Simulation summary

[PET-OMAD-S (machine-learned potential)] Ti₂AuAg (Pmma): shear modulus (Hill average) = 60.17 GPa, Young's modulus (Hill average) = 157.6 GPa, Poisson's ratio (Hill average) = 0.309, longitudinal speed of sound in a polycrystal = 4.633 km/s, transverse speed of sound in a polycrystal = 2.434 km/s, elastic Debye temperature = 319.1 K
[rVV10] C₁₀H₁₁NTe (P1̄), at 4 GPa: volume = 8.7 Å³/atom [measured: C10H11NTe (P-1) at ambient pressure: volume = 11.24 Å³/atom (294 K, diffraction)]
[r2SCAN+SOC] Ba₄Mg₃Cu (P4/mmm): density of states within about 0.2 eV of the Fermi level = 0.958 states/eV per atom
[DFT (PBEsol)] CsTl₂NbTe₄ (I4̄2m): calculated band gap = 1.30 eV
[GFN1-xTB (tight binding)] Cu₄I₃Cl (P4̄3m), (001) in-plane biaxial strain of -1%: hole mass (harmonic mean over directions) = 1.080 m_e, energy relative to the unstrained cell = 0.834 meV/atom, mean in-plane stress, positive in tension = -0.488 GPa
[EAM (force field)] Ta8W (I4/mmm) (remark: without LO-TO splitting): highest zone-center phonon = 160 cm-1
[DFT (r2SCAN)] Y₂MnPt₃Si₄ (P4̄m2): volume = 16.7 Å³/atom
[DFT (PBEsol)] Ta₂TiSiC₄ (P3m1), P3m1 ordering, 10% unlike pairs: energy relative to the P3m1 order with 40% unlike pairs = 5.786 meV/atom
[optPBE-vdW] ZrNbV₄ (Cm): calculated band gap = 0.00 eV
[vdW-DF] MnNi₂As (P4/mmm): density of states within about 0.4 eV of the Fermi level = 0.624 states/eV per atom, largest spin moment on one atom = 3.048 μB
[DFT (r2SCAN)] Al₈P₅As₃ (Amm2): longitudinal speed of sound in a polycrystal = 7.213 km/s, transverse speed of sound in a polycrystal = 4.122 km/s, elastic Debye temperature = 491.2 K
[LAK] CoNi₃Si₈ (Cmmm), (010) in-plane biaxial strain of +1.5%: density of states within about 0.4 eV of the Fermi level = 0.158 states/eV per atom